Calculated properties

DFT-r2SCAN predicts that monoclinic HfTiIr2Si4 (Pm, no. 6) has a shortest distance from Hf to its first shell of neighbours of 2.461 Å and a longest distance from Hf to its first shell of neighbours of 2.983 Å.
DFT-PBEsol gives hexagonal PdCo2RuGe2 (P-6m2, no. 187) a theoretical band gap of 0.00 eV.
BLYP predicts that VN (P-6m2) (on the lattice of TaN) has a density of states at the Fermi level of 0.168 states/eV per atom and a mean Fermi velocity of 1.925 10⁵ m/s.
TPSS predicts that rhombohedral GaAlO3 (R3m, no. 160) (+2% biaxial strain parallel to (0001), zero out-of-plane strain) has a mean electron effective mass of 0.28 electron masses.
DFT-PBE predicts that tetragonal Ti4CoNiCu2 (P4mm, no. 99) (+2.4% (110) biaxial strain) has a net magnetic moment of 0.15 μB per atom.
PET-OMat-S (machine-learned potential) gives Mg4TeSe3 (P-43m) a bulk modulus of 42 GPa.
SevenNet-0 (machine-learned potential) predicts that trigonal TaSi3C4 (P3m1, no. 156) has a volume of 11.3 Å³ per atom.
PET-MAD-S 1.6 (machine-learned potential) predicts that orthorhombic HZO (HfZrO4) (Pmn2_1, no. 31) (pressurized to 2 GPa) has a volume of 12.6 Å³ per atom.
DFT (LDA) gives hexagonal NiBN2 (P-6m2, no. 187) a formation energy of 0.08 eV per atom.
revPBE gives CuAu-I ordered InGaAs2 (P-4m2, no. 115) a lowest optical phonon at the zone centre (negative if imaginary) of 60.77 cm⁻¹.
DFT (LDA) gives BaSrZr2O6 (P4/mmm) a formation energy of -3.76 eV per atom.
DFT-PBEsol gives monoclinic Si2CGe (Cm, no. 8) (uniaxial [100] strain of +2.4%) a lattice constant a of 18.89 Å, a lattice constant b of 3.387 Å, a lattice constant c of 6.011 Å, a density of 3.881 g/cm³, a mean distance to the nearest neighbour of 2.022 Å and a shortest distance from Ge to its first shell of neighbours of 2.271 Å.
PET-OMat-S (machine-learned potential) predicts that monoclinic Ga3AlAs4 (Pm, no. 6) has a volume of 23.7 Å³ per atom.
DFT-PBEsol gives rhombohedral TiTa2Nb2N5 (R3m, no. 160) a density of states within about 0.2 eV of the Fermi level of 0.460 states/eV per atom.
DFT-HSE06 gives a free-standing 2D crystal of antimony trisulfide (Sb2S3) (+2% in-plane uniaxial strain perpendicular to the shortest lattice vector) an electron affinity of 3.91 eV.
HSE06@PBE gives orthorhombic MgCd4Te5 (Imm2, no. 44) (+3.6% (010) biaxial strain) a theoretical band gap of 1.18 eV.
DFT-PBEsol gives rhombohedral Sc2CO (R-3m, no. 166) (+1.6% (0001) biaxial strain) a volume of 12.0 Å³ per atom.
DFT-PBE predicts that monoclinic CaHfTa2O8 (P2, no. 3) (uniaxial [001] strain of -1.6%) (remark: doubtful) has a hole mass (harmonic mean over directions) of 2.436 m_e.
DFT-PBEsol gives monoclinic Li3Co2AgO6 (C2/m, no. 12) a volume of 9.2 Å³ per atom.
DFT-PBE predicts that Zn2SSe (P-4m2) (at 3 GPa) has a volume of 20.9 Å³ per atom.
DFT-r2SCAN predicts that Ti2SnSiO8 (Pmmm) (at 8 GPa) has a hole mass (harmonic mean over directions) of 1.820 m_e.
Measurements on unstrained ZrO2 (monoclinic, P21/c) find a smallest direct gap of 5.3 eV (electron energy loss spectroscopy). GW (G0W0@PBE) predicts that ZrO2 (Pca21) (-2% biaxial strain in the (001) plane) has a theoretical smallest direct gap of 5.373 eV.
PET-OMAD-S (machine-learned potential) predicts that orthorhombic HfZrGa (Ima2, no. 46) has a shear modulus (Hill average) of 53.14 GPa and a Young's modulus (Hill average) of 136.6 GPa.
DFT-PBEsol predicts that orthorhombic AuCuSn8 (C222, no. 21) (+3% shear deformation between [100] and [001]) has a theoretical band gap of 0.00 eV.
PET-OMAD-S (machine-learned potential) predicts that orthorhombic Y2BAlN4 (Pmm2, no. 25) has a volume of 12.3 Å³ per atom.
DFT-PBEsol gives trigonal Ti4Al2CN (P-3m1, no. 164) (pressurized to 10 GPa) a density of states at the Fermi level of 0.457 states/eV per atom.
DFT (LDA) gives a free-standing 2D crystal of Sb4S3SeTe2 (uniaxially strained by +1% along a shortest lattice vector) a theoretical smallest direct gap of 0.969 eV.
PET-OMat-S (machine-learned potential) gives rhombohedral Hf2Zr2N3 (R3m, no. 160) a formation energy of -1.57 eV per atom.
DFT-PBEsol gives cubic Ru5Cu3 (Im-3m, no. 229) (pressurized to 6 GPa) a net magnetic moment of 0.37 μB per atom.
DFT-PBE gives trigonal Sn2GeSe3 (P-3m1, no. 164) (-1.5% (0001) biaxial strain) a volume of 25.7 Å³ per atom.
LAK gives tetragonal ThNi2Ge2 (I4/mmm, no. 139) (-0.75% (001) biaxial strain) a density of states within about 0.2 eV of the Fermi level of 0.552 states/eV per atom.
SevenNet-l3i5 (machine-learned potential) gives rhombohedral AlInO3 (R3c, no. 161) a volume of 10.6 Å³ per atom.